Computed values

| Crystal | Space group | measured | Theory | Computed direct band gap [eV] |
|---|---|---|---|---|
| CuNbO₃ | C2/m, #12 | smallest direct gap = 2.09 eV (powder, diffuse reflectance) | GW (G₀W₀@r²SCAN) | 2.431 |